Calculated properties

Crystal; Symmetry; System; Method; Atomic volume [Å^3/atom]; experiment
Ti2WMoS2Se6; No. 25; +1% isotropic strain within the (010) plane; HSE06+D3(BJ); 19; -
La2AlSn; No. 38; -; r²SCAN; 31; -
CuGaSeTe; No. 24; -; vdW-DF3-opt2; 25; -
Ba2LaAsO6; C2/m; -; PBEsol; 15; -
Cs2KRbSe2; No. 115; -; PBEsol+D3(BJ); 41; -
Ti3RuCN3; No. 99; -; HISS; 10; -
stannite-type Cu2ZnSnS4; -; +1.5% strain applied along the [100] axis; LDA; 19; unstrained Cu2ZnSnS4 (I-4): volume = 20.02 Å³/atom (293 K, diffraction)
AgHg2AlTe4; No. 121; under 3 GPa pressure; PBEsol; 30; -